When Mg2Sn3S3Se2 [R-3m] is calculated with optB88-vdW, the formation enthalpy is -0.9 eV per atom. When Cu2CdSiSSe3 [Cm] is calculated with PBE0, the cell volume per atom is 22 A^3/atom. When Ba2H3Cl [#164] is calculated with DFT-PBEsol, the c33 is 47.40 GPa, the c44 is 19.73 GPa, the Poisson's ratio (Voigt–Reuss–Hill average) is 0.268, the isotropic aggregate V_P is 3.725 km s⁻¹, the polycrystalline shear wave velocity is 2.098 km s⁻¹ and the elastic-constant Debye temperature T_D is 257.9 K. We ran r2SCAN+rVV10 on Hf2WSSe5 [P3m1] and found that its cell volume per atom is 23 A^3/atom. When Ti3PbB [#221] (same cell size and shape as Ti3GaB) is calculated with PET-OMat-S (machine-learned potential), the lowest zone-centre optic mode frequency (negative when imaginary) is 146.5 cm^-1. We ran HSE06+D3(BJ) on antimony(III) oxyfluoride (SbOF) [#33] and found that its cell volume per atom is 17 A^3/atom. In the lab, SbOF (Pnma) shows a volume of 16.62 Å³/atom (diffraction). We ran DFT (r2SCAN) on Rb2TeS2 [#36] (under biaxial strain of +3% in the (001) plane, other dimensions fixed) and found that its computed electronic band gap is 1.4 eV. We ran DFT-PBEsol on Ca2AgAs [#225] and found that its cell volume per atom is 23 A^3/atom. We ran hybrid DFT (HSE06) on SrMg2La [#123] and found that its density of electronic states g(E) within roughly 0.2 eV on either side of the Fermi level is 0.719 states/eV per atom. When RbCdInCl6 [#149] is calculated with r2SCAN+D3(BJ)-ATM, the static ε_r is 6. We ran optB88-vdW on HfTeSe [C2/m] (+1.5% biaxial strain in the (100) plane) and found that its cell volume per atom is 29 A^3/atom. We ran DFT (r2SCAN) on Sc2SbTe [#160] and found that its phonon resistivity ρ_ph perpendicular to c at T = 300 K is 43.81 micro-ohm cm, its ρ_c (phonon-limited, 300 K) is 139.5 micro-ohm cm, its electron-phonon coupling constant λ is 0.352 and its electron mean free path at 300 K is 4.017 nm.